Simulation summary

NaZn6Al17Te32 (No. 81) by HSE06 hybrid DFT => volume per atom 31.5 Å^3/atom
Rh2SnAs (No. 31) by r²SCAN+rVV10 => volume per atom 16.7 Å^3/atom
Fe10Pt17Al3 (No. 2) by r2SCAN meta-GGA => volume per atom 14.2 Å^3/atom
KSc(CO3)2 (No. 148) by r2SCAN meta-GGA => volume per atom 12.8 Å^3/atom
TaW4Pb (P4/nmm) by r2SCAN meta-GGA => volume per atom 18.6 Å^3/atom
WRe7 (No. 225) by r2SCAN meta-GGA => volume per atom 14.9 Å^3/atom
KZr10O2N9 (No. 164), treated as non-magnetic by r2SCAN meta-GGA => volume per atom 12.4 Å^3/atom
TiMo6S14Br12 (No. 166) by r²SCAN+D4 => volume per atom 26.5 Å^3/atom
ordered Sc0.25Al0.75N (No. 38) by r2SCAN meta-GGA => volume per atom 11.4 Å^3/atom
Cu2Te3 (No. 12) by rev-vdW-DF2 => volume per atom 23.2 Å^3/atom
CaNiN (calcium nickel nitride) (No. 131) by r2SCAN meta-GGA => volume per atom 14.6 Å^3/atom [measured: volume 14.98 Å³/atom (diffraction)]
Ag10Tc(PO4)4F (I-4) by r2SCAN meta-GGA => volume per atom 13.8 Å^3/atom
MgFe2O4 (magnesium ferrite) (No. 13) by r2SCAN meta-GGA => volume per atom 10.4 Å^3/atom [measured: MgFe2O4 (P4122): volume 9.98 Å³/atom (diffraction)]
Ni8Cr2O11 (No. 2) by r²SCAN+U => volume per atom 9.5 Å^3/atom
Cr2MoO6 (No. 60) by r²SCAN+U => volume per atom 10.2 Å^3/atom
NaSc6Hf7N14 (No. 148) by r2SCAN meta-GGA => volume per atom 11.5 Å^3/atom
NdTaO4 (C2/c) by r2SCAN meta-GGA => volume per atom 13.3 Å^3/atom [measured: volume 13.12 Å³/atom (diffraction)]
HgBe4S5 (No. 82) by r²SCAN+rVV10 => volume per atom 16.1 Å^3/atom
PtAg2 (No. 63) by r²SCAN+rVV10 => volume per atom 16.2 Å^3/atom
Tl2UO4 (thallium(I) uranate) (No. 64) by r2SCAN meta-GGA => volume per atom 19.0 Å^3/atom
Bi4MgS7 (No. 8) by r²SCAN+rVV10 => volume per atom 24.9 Å^3/atom
SrSnAs (No. 129) by r²SCAN+rVV10 => volume per atom 29.8 Å^3/atom
Hf3CoPt2SnSb2 (Imm2) by r2SCAN meta-GGA => volume per atom 20.4 Å^3/atom
BeCO3 (beryllium carbonate) (No. 148) by r²SCAN+rVV10 => volume per atom 12.2 Å^3/atom
TiW2MnFe5Al3 (No. 119) by r2SCAN meta-GGA => volume per atom 12.2 Å^3/atom
CuHgBe2GaTe5 (No. 20) by r²SCAN+rVV10 => volume per atom 26.5 Å^3/atom
Zn3Mn2Ta6O20 (No. 1) by r²SCAN+U => volume per atom 11.9 Å^3/atom
alpha-zirconium (No. 194), treated as non-magnetic by r2SCAN meta-GGA => volume per atom 23.5 Å^3/atom [measured: Zr (P63/mmc): volume 23.28 Å³/atom (diffraction)]
Sc2ZrN2 (No. 164) by r²SCAN+rVV10 => volume per atom 14.3 Å^3/atom
BiIn2O2F5 (No. 62) by r²SCAN+rVV10 => volume per atom 13.6 Å^3/atom
YZrPd2 (No. 38) by r2SCAN meta-GGA => volume per atom 20.5 Å^3/atom
InGa2F9 (P-3c1) by r2SCAN meta-GGA => volume per atom 12.4 Å^3/atom